DFT-HSE06 gives CuPN2 in I-42d a computed least direct gap of 3.66 eV.
r²SCAN+U predicts that Cu2NiTeO6 in Ibca has a computed least direct gap of 1.88 eV and a computed band gap with spin-orbit coupling of 1.85 eV.
In the lab, BaHfN2 (P4/nmm) shows a smallest direct gap of 2.18 eV (298 K, diffuse reflectance). r²SCAN+rVV10 predicts that BaHfN2 in P4/nmm has a computed least direct gap of 1.63 eV.
HSE06+D3 gives (CH3NH3)2HgI4 in Cmce a computed least direct gap of 1.80 eV, a density of 3.54 g/cm³ and an energy above competing phases of 64 meV/atom.
HSEsol predicts that Ag2HgO2 in P43212 has a computed least direct gap of 1.43 eV, a computed band gap with spin-orbit coupling of 1.42 eV, a density of 9.37 g/cm³ and an energy above competing phases of -6 meV/atom.
DFT-HSE06 gives ThTiO4 in I41/a a computed least direct gap of 5.62 eV, a computed band gap with spin-orbit coupling of 5.47 eV, a density of 7.33 g/cm³ and an energy above competing phases of 23 meV/atom.
DFT-HSE06 gives HfB2O5 in P21/c a computed least direct gap of 6.42 eV and a computed band gap with spin-orbit coupling of 6.27 eV.
r²SCANh gives ZnAl2GeN4 in Pmn21 a computed least direct gap of 4.37 eV, a computed band gap with spin-orbit coupling of 4.37 eV, a density of 4.77 g/cm³ and an energy above competing phases of -2 meV/atom.
DFT-HSE06 gives Pm2S3 in R-3c (remark: 4f levels left out) a computed least direct gap of 3.52 eV and a computed band gap with spin-orbit coupling of 3.32 eV.
DFT-HSE06 gives Y2FeSbO7 in Imma a computed least direct gap of 3.59 eV and a computed band gap with spin-orbit coupling of 3.38 eV.
DFT-r2SCAN predicts that La3BiO6 in R-3 (no spin) has a computed least direct gap of 3.22 eV.
DFT-HSE06 predicts that CaLaMgTaO6 in Pc has a computed least direct gap of 5.91 eV.
DFT-HSE06 predicts that GdS2 in P21/c has a computed least direct gap of 1.83 eV.
When NiTe2O5 (Pnma) is measured, the density is 5.71 g/cm³ (single crystal). r²SCANh predicts that NiTe2O5 in Pnma has a computed least direct gap of 3.79 eV, a density of 5.73 g/cm³ and an energy above competing phases of 9 meV/atom.
DFT-HSE06 predicts that NaGaW2O8 in C2/c has a computed least direct gap of 6.20 eV, a density of 5.43 g/cm³ and an energy above competing phases of 22 meV/atom.
DFT-HSE06 gives ordered GaSb0.5P0.5 in I-42d a computed least direct gap of 1.60 eV.